Calculated properties

r²SCAN predicts that zircon-type VHoO4 has a bulk modulus B of 148 GPa. In experiments on VHoO4 (I41/amd), the bulk modulus is 143 GPa (powder, high-pressure X-ray diffraction in argon).
the study of doping limits (r2SCAN+rVV10, against HSE06's band edges) predicts that CuGePS (R3m) has an n-type doping limit below the CBM of -0.27 eV, an E_pin(p-type) − E_VBM of -0.69 eV and a doping limit (lesser of n-type and p-type) of -0.69 eV.
r2SCAN+rVV10 gives Ga3ZnTh2 (Fmmm) a net magnetization of 0.00 μ_B/atom.
HSE06 predicts that WSc6La17O36 (P1) has a volume per atom of 16.1 A^3/atom.